Simulation summary

Within GW (G0W0@PBE), AlScY2O6 in P-6m2 is found to have a computed band gap of 5.47 eV.

K2ClBr in R-3m (uniaxial [11-20] strain of +3%) was studied in vdW-DF-cx (remark: without LO-TO splitting), where its maximum zone-center phonon frequency (no LO-TO splitting) equals 147 cm-1.

Within TPSS, TiZrHf2Si4 in Pm ((010)-plane biaxial strain: -0.8%) is found to have a N(E) within ~0.2 eV of EF of 0.247 states/eV per atom.

Within GGA-PBE, B19 PtTi in Pmma is found to have an enthalpy of formation of -0.93 eV atom⁻¹.

Al4Se3S in P3m1 (+3% (0001) biaxial strain, out-of-plane dimension fixed) was studied in PBE+D3(BJ), where its harmonic average of the effective mass of holes over crystal directions equals 0.481 m0, its E_strained − E_unstrained equals 15.18 meV per atom and its mean in-plane stress σ∥ (positive = tensile) equals 3.281 GPa.

Within GGA-PBE, a 2D sheet of GaAuBr4 is found to have an E_vac − E_CBM of 4.80 eV.

NbTiGe2Si2 in C2 was studied in GGA-PBE, where its cell parameter a equals 4.929 angstrom, its lattice parameter b equals 8.536 angstrom, its unit-cell edge length c equals 5.027 angstrom, its ρ equals 6.162 g/cm^3, its average distance from each atom to its closest neighbor equals 2.600 angstrom and its conventional-cell β equals 119.3 deg.

Within optB88-vdW, PtPdSe2 in R3m is found to have an enthalpy of formation of -0.17 eV atom⁻¹.

In the lab, Co (Fm-3m) shows a saturation moment per atom of 1.753 μB (fcc, 0 K). Within GGA-PBE, Co (cobalt metal) in Fm-3m is found to have a magnetic moment of 1.66 Bohr magnetons per atom.

cubic perovskite calcium metastannate in Pm-3m was studied in GGA-PBEsol, where its lowest optical-branch frequency at the BZ center (negative for an imaginary mode) equals -147.9 cm-1.

SnHfO4 in P4/nbm was studied in HSE, where its computed min. direct gap equals 4.727 eV.

LiNiSi4 in I4/mcm was studied in GGA-PBE, where its enthalpy of formation equals -0.09 eV atom⁻¹.

Within GGA-PBEsol, VHf2O6 in P-3m1 is found to have a computed band gap of 0.00 eV.

Cd2Ca2O3S in P4/mmm was studied in PBE+D3 (remark: doubtful), where its N(E) within ~0.2 eV of EF equals 0.011 states/eV per atom.

In the lab, TiCo2Sn (Fm-3m) shows an ordered moment of 1.03 μB (for Co, Moment per Co). Heusler TiCo2Sn in Fm-3m was studied in r²SCAN, where its average vF equals 4.448 10⁵ m/s and its largest on-site spin moment equals 1.239 Bohr magnetons.

AlGa2InO6 in Cm was studied in GGA-PBEsol, where its cell parameter a equals 12.22 angstrom, its lattice parameter b equals 3.093 angstrom, its unit-cell edge length c equals 6.057 angstrom, its ρ equals 5.645 g/cm^3, its average distance from each atom to its closest neighbor equals 1.881 angstrom and its conventional-cell β equals 104.2 deg.

Y2Se2HI in Pmm2 was studied in LDA (remark: doubtful: the gap is so narrow that the bands may be crossed or inverted), where its computed band gap equals 0.11 eV.

Within GGA-PBEsol, HfZrN2 in P4/mmm is found to have an incompressibility of 280 GPa.

Experiment gives ZnS (phase not stated) a Debye temperature of 315 K. Experiment gives ZnS (sphalerite, F-43m) a longitudinal speed of sound of 5.31 km/s (mean value for mineral) and a transverse speed of sound of 2.56 km/s (mean value for mineral). Within GGA-PBEsol, NaCl-type zinc monosulfide is found to have an aggregate compressional wave velocity VP of 5.701 km/s, a S-wave velocity of the polycrystalline material of 3.132 km/s and a θD from elastic constants of 413.9 K.

PdPt3Si4 in Pm (uniaxial [100] strain of +2%) was studied in SevenNet-0 (machine-learned potential), where its volume per atom equals 15.4 Å3/atom.

Pb2BaAs2O8 in P1 ((010)-plane biaxial strain: +1%) was studied in PBE0@PBE, where its computed band gap equals 5.39 eV.

VSn3S7Te in R3m was studied in SevenNet-0 (machine-learned potential), where its stiffness matrix element C44 equals 13.95 GPa, its Poisson's ratio (Voigt–Reuss–Hill average) equals 0.306, its aggregate compressional wave velocity VP equals 3.407 km/s, its S-wave velocity of the polycrystalline material equals 1.801 km/s and its θD from elastic constants equals 207.1 K.

Ga3Al3AsP5 in P1 (+1.5% shear strain between [100] and [001]) was studied in HSE06@PBE, where its computed min. direct gap equals 2.233 eV.

When Cu (Fm-3m) is measured, the volume is 11.83 Å³/atom (diffraction). face-centered cubic copper was studied in GFN1-xTB (tight binding), where its volume per atom equals 14.0 Å3/atom.

Within r²SCAN, a sheet of CdBr2 is found to have an ionization potential of 7.63 eV.

When AlCl3 (monoclinic, D0_15 type, C2/m) is measured, the formation enthalpy is -705.5 kJ/mol, or -1.828 eV/atom (298 K). Within MACE-MPA-0 (machine-learned potential), AlCl3 in Pm-3m is found to have an enthalpy of formation of -1.37 eV atom⁻¹.

Within mBJ, LuInScAlO6 in R3 is found to have an electron effective mass of 0.54 m0.

InGa4AlSb6 in Cm (+3% biaxial strain in the (001) plane, other dimensions held) was studied in r²SCAN, where its mean in-plane stress σ∥ (positive = tensile) equals 3.163 GPa.

SnSi6Ge7 in C2 was studied in GGA-PBEsol, where its volume per atom equals 22.1 Å3/atom.

SnSiO4 in Cmmm ((010)-plane biaxial strain: -1.2%) was studied in GW (G0W0@PBE), where its computed band gap equals 4.58 eV.

Measurements on Co2FeGe (Fm-3m) find a saturation moment per atom of 1.435 μB (full-Heusler). full-Heusler Co2FeGe was studied in LDA, where its magnetic moment equals 1.22 Bohr magnetons per atom.

As measured, AlAs (F-43m) has a volume of 22.67 Å³/atom (diffraction). Within LDA, rock-salt AlAs in Fm-3m is found to have a volume per atom of 17.9 Å3/atom.